Q: What does PET-OMAD-S (machine-learned potential) give for Nb2S5 (space group Pmmn, No. 59)?
A: The formation energy is -0.66 eV per atom.

Task: estimate the GGA-PBEsol result for dinickel germanide (Ni2Ge) (space group Pnma, No. 62).
Answer: formation energy -0.36 eV per atom
When Ni2Ge (Pnma) is measured, the formation enthalpy is -26.3 kcal/mol, or -0.38 eV/atom (298 K).

Task: estimate the r²SCAN+rVV10 result for In3PAs2 (space group Imm2, No. 44) (remark: doubtful: it includes the strain energy of another functional's geometry).
Answer: formation energy -0.34 eV per atom

Task: estimate the GGA-PBE result for BaSrHf2O6 (space group Cmmm, No. 65).
Answer: formation energy -3.39 eV per atom

Q: What does DFT-LDA give for Pd4TeSe3S4 (space group P1) (remark: doubtful: it includes the strain energy of another functional's geometry)?
A: The formation energy is -0.30 eV per atom.

Task: estimate the GGA-PBEsol result for Al3GaP2N2 (space group Cmc21, No. 36) (remark: doubtful: it includes the strain energy of another functional's geometry).
Answer: formation energy -0.79 eV per atom

Q: What does PET-OMAD-S+D3(BJ) (machine-learned potential) give for CdZn4Se3Te2 (space group R3m)?
A: The formation energy is -0.43 eV per atom.

Task: estimate the PET-OMat-S (machine-learned potential) result for ordered In0.4Ga0.6As (space group C2, No. 5).
Answer: formation energy -0.28 eV per atom

Task: estimate the PET-OMat-S (machine-learned potential) result for cobalt diphosphide (CoP2) (space group P21/c, No. 14).
Answer: formation energy -0.55 eV per atom

Q: What does optB88-vdW give for Ti4C2Te3Se (space group Amm2)?
A: The formation energy is -0.64 eV per atom.

Task: estimate the MACE-MPA-0 (machine-learned potential) result for Cd2Hg2TeSe3 (space group P3m1, No. 156).
Answer: formation energy -0.40 eV per atom

Q: What does PET-OMat-S (machine-learned potential) give for L12 Ni3In?
A: The formation energy is -0.05 eV per atom.
When Ni3In (P63/mmc) is measured, the formation enthalpy is -46.93 kJ/mol (298.15 K, experimental value quoted from Schmid).